DFT results

| formula | symmetry | case | functional | remark | result | experiment |
|---|---|---|---|---|---|---|
| Ag₂InBS₄ | I4̄ | - | PET-OMAD-S (machine-learned potential) | - | shear modulus (VRH average) 20.68 GPa; Hill Young's modulus EH 56.88 GPa; C11 99.39 GPa; C12 66.76 GPa; C13 65.35 GPa; C33 92.81 GPa | - |
| UPt₄Sn | F4̄3m | - | MACE-MPA-0 (machine-learned potential) | - | shear modulus (VRH average) 48.53 GPa; Hill Young's modulus EH 133.4 GPa; C11 224.3 GPa; C12 153.1 GPa; C44 59.72 GPa; ν_VRH 0.374 | - |
| PtCu₂Al₃ | P4/mmm | - | SevenNet-0 (machine-learned potential) | - | shear modulus (VRH average) 22.65 GPa; Hill Young's modulus EH 64.52 GPa; C11 146.8 GPa; C12 136.1 GPa; C13 125.2 GPa; C33 232.9 GPa | - |
| Lu₂AlNbO₇ | Cm | - | GGA-PBEsol | - | shear modulus (VRH average) 45.96 GPa; Hill Young's modulus EH 123.1 GPa; ν_VRH 0.339; polycrystalline longitudinal sound velocity 5.498 km s⁻¹; isotropic aggregate VS 2.714 km s⁻¹ | - |
| CuSiF6 | P-1 | - | SevenNet-l3i5 (machine-learned potential) | - | shear modulus (VRH average) 27.63 GPa; Hill Young's modulus EH 66.84 GPa; ν_VRH 0.209; polycrystalline longitudinal sound velocity 4.483 km s⁻¹; isotropic aggregate VS 2.718 km s⁻¹; Debye temperature ΘD from the average sound velocity 397.2 K | - |
| MgCd₄S₄Se | Imm2 | - | GGA-PBEsol | - | shear modulus (VRH average) 16.94 GPa; Hill Young's modulus EH 46.37 GPa; ν_VRH 0.369; polycrystalline longitudinal sound velocity 4.240 km s⁻¹; isotropic aggregate VS 1.934 km s⁻¹ | - |
| Au₂InGaTe₄ | I4̄2m | - | r2SCAN meta-GGA | - | shear modulus (VRH average) 16.95 GPa; Hill Young's modulus EH 45.76 GPa; C11 63.77 GPa; C12 42.99 GPa; C13 44.54 GPa; C33 66.18 GPa | - |
| Mg₄GaSn₅ | P4/mmm | - | PET-OMAD-S (machine-learned potential) | - | shear modulus (VRH average) 10.82 GPa; Hill Young's modulus EH 30.18 GPa; C11 73.64 GPa; C12 34.65 GPa; C13 36.05 GPa; C33 67.93 GPa | - |
| LaCrH₆ | R3̄m | - | MACE-MPA-0 (machine-learned potential) | not the ground state | shear modulus (VRH average) 26.96 GPa; Hill Young's modulus EH 69.51 GPa; C11 142.7 GPa; C12 42.46 GPa; C13 32.06 GPa; C33 54.67 GPa | - |
| Al₄As₃Sb | R3m | - | PET-MAD-S 1.6 (machine-learned potential) | - | shear modulus (VRH average) 35.87 GPa; Hill Young's modulus EH 90.43 GPa; C11 115.6 GPa; C12 39.14 GPa; C13 31.84 GPa; C33 129.8 GPa | - |
| SbS₂ | C2/m | - | rev-vdW-DF2 | - | shear modulus (VRH average) 11.44 GPa; Hill Young's modulus EH 29.55 GPa; ν_VRH 0.291 | - |
| Fr₃RbCu₄ | Pmmm | lattice parameters set to Fr₃RbAu₄ values | PET-MAD-S 1.6 (machine-learned potential) | - | shear modulus (VRH average) 4.96 GPa; Hill Young's modulus EH 13.19 GPa; ν_VRH 0.331; polycrystalline longitudinal sound velocity 1.923 km s⁻¹; isotropic aggregate VS 0.968 km s⁻¹; Debye temperature ΘD from the average sound velocity 94.82 K | - |
| InGa₃Al₄As₈ | R3m | - | MACE-MPA-0+D3(BJ) (machine-learned potential) | - | shear modulus (VRH average) 32.99 GPa; Hill Young's modulus EH 86.75 GPa; C11 133.1 GPa; C12 56.70 GPa; C13 45.55 GPa; C33 140.7 GPa | - |
| NbWMoCo₅ | Amm2 | - | PET-OMat-S (machine-learned potential) | - | shear modulus (VRH average) 75.26 GPa; Hill Young's modulus EH 203.4 GPa; ν_VRH 0.351; polycrystalline longitudinal sound velocity 5.471 km s⁻¹; isotropic aggregate VS 2.619 km s⁻¹; Debye temperature ΘD from the average sound velocity 376.6 K | - |
| AuPbSb | F4̄3m | lattice parameters set to AuSnSb values | PET-OMat-S (machine-learned potential) | - | shear modulus (VRH average) 10.70 GPa; Hill Young's modulus EH 30.75 GPa; C11 113.2 GPa; C12 66.08 GPa; C44 5.90 GPa; ν_VRH 0.437 | - |
| SrPb5Te6 | C2/m | - | PET-MAD-S 1.6 (machine-learned potential) | - | shear modulus (VRH average) 20.37 GPa; Hill Young's modulus EH 52.03 GPa; ν_VRH 0.277; polycrystalline longitudinal sound velocity 2.995 km s⁻¹; isotropic aggregate VS 1.663 km s⁻¹; Debye temperature ΘD from the average sound velocity 167.8 K | - |
| RhBO₃ | R3̄c | - | GGA-PBEsol | - | shear modulus (VRH average) 115.3 GPa; Hill Young's modulus EH 297.2 GPa; C11 469.8 GPa; C12 181.3 GPa; C13 169.5 GPa | - |
| VCu₂ | Cmcm | - | MACE-MPA-0 (machine-learned potential) | - | shear modulus (VRH average) 49.81 GPa; Hill Young's modulus EH 133.6 GPa; Γ-point frequency of the computational cell's topmost phonon branch 225.1 1/cm; ν_VRH 0.341; polycrystalline longitudinal sound velocity 5.113 km s⁻¹; isotropic aggregate VS 2.514 km s⁻¹ | - |
| CaNi₂Pd₂In₆ | Amm2 | - | PET-OMat-S (machine-learned potential) | - | shear modulus (VRH average) 22.95 GPa; Hill Young's modulus EH 62.68 GPa; ν_VRH 0.365; polycrystalline longitudinal sound velocity 3.709 km s⁻¹; isotropic aggregate VS 1.708 km s⁻¹; Debye temperature ΘD from the average sound velocity 209.9 K | - |
| GdSbO4 | I41/a | - | r2SCAN meta-GGA | doubtful: the cell is unstable against strain in DFT | shear modulus (VRH average) 38.25 GPa; Hill Young's modulus EH 105.1 GPa; C11 250.3 GPa; C12 126.5 GPa; C13 77.97 GPa; C33 206.6 GPa | - |
| In₂BiSe | P4/mmm | - | PET-OMat-S (machine-learned potential) | - | shear modulus (VRH average) 17.55 GPa; Hill Young's modulus EH 46.44 GPa; C11 65.90 GPa; C12 48.01 GPa; C13 15.22 GPa; C33 105.0 GPa | - |
| Zr3VC3N | R3m | - | PET-MAD-S 1.6 (machine-learned potential) | - | shear modulus (VRH average) 165.2 GPa; Hill Young's modulus EH 397.5 GPa; ν_VRH 0.203; polycrystalline longitudinal sound velocity 8.201 km s⁻¹; isotropic aggregate VS 5.004 km s⁻¹; Debye temperature ΘD from the average sound velocity 722.9 K | - |
| 4H-Si | - | - | PET-OMat-S (machine-learned potential) | - | shear modulus (VRH average) 64.09 GPa; Hill Young's modulus EH 155.4 GPa; C11 180.3 GPa; C12 53.58 GPa; C13 36.81 GPa; C33 196.4 GPa | Si (Fd-3m): shear modulus = 65.97 GPa (298 K); Si (phase not stated): Young's modulus = 160 GPa (membrane material) |
| Mg3S2Se | R3m | - | r2SCAN meta-GGA | - | shear modulus (VRH average) 19.66 GPa; Hill Young's modulus EH 52.80 GPa; C11 84.87 GPa; C12 46.02 GPa; C13 38.18 GPa | - |
| rutile HfO₂ | - | - | r2SCAN meta-GGA | - | shear modulus (VRH average) 112.2 GPa; Hill Young's modulus EH 290.5 GPa; C11 294.6 GPa; C12 206.8 GPa; C13 160.0 GPa | HfO2 (P21/c): shear modulus = 109.2 GPa (powder, sonic resonance at room temperature); HfO2 (phase not stated): Young's modulus = 220 GPa |
| Ag₃Cu₄ | I4/mmm | - | PET-OMat-S (machine-learned potential) | - | shear modulus (VRH average) 27.22 GPa; Hill Young's modulus EH 75.48 GPa; C11 135.2 GPa; C12 89.16 GPa; C13 107.2 GPa; C33 119.9 GPa | - |
| Ba₆As₃P | Cm | - | PET-OMAD-S (machine-learned potential) | - | shear modulus (VRH average) 14.76 GPa; Hill Young's modulus EH 38.41 GPa; ν_VRH 0.301; polycrystalline longitudinal sound velocity 3.228 km s⁻¹; isotropic aggregate VS 1.722 km s⁻¹; Debye temperature ΘD from the average sound velocity 173.4 K | - |
| Ti₄MnPd₃ | P4/mmm | - | PET-OMat-S (machine-learned potential) | - | shear modulus (VRH average) 44.02 GPa; Hill Young's modulus EH 120.4 GPa; C11 204.7 GPa; C12 110.6 GPa; C13 134.5 GPa; C33 196.0 GPa | - |
| Pt₈Cu | I4/mmm | - | EAM (force field) | - | shear modulus (VRH average) 72.42 GPa; Hill Young's modulus EH 200.0 GPa; C11 386.7 GPa; C12 205.5 GPa; C13 246.4 GPa; C33 350.4 GPa | - |
| IBrCl₂ | P1̄ | - | PET-MAD-S 1.6+D3(BJ) (machine-learned potential) | - | shear modulus (VRH average) 4.60 GPa; Hill Young's modulus EH 11.93 GPa; ν_VRH 0.296 | - |
| Y₂Zn₂Cd | P4/mbm | - | PET-OMAD-S (machine-learned potential) | - | shear modulus (VRH average) 28.42 GPa; Hill Young's modulus EH 74.35 GPa; C11 97.83 GPa; C12 34.46 GPa; C13 58.49 GPa; C33 84.84 GPa | - |
| RbInBiH | P3m1 | - | SG4 | - | shear modulus (VRH average) 11.03 GPa; Hill Young's modulus EH 27.76 GPa; C11 50.80 GPa; C12 19.51 GPa; C13 10.07 GPa; C33 18.12 GPa | - |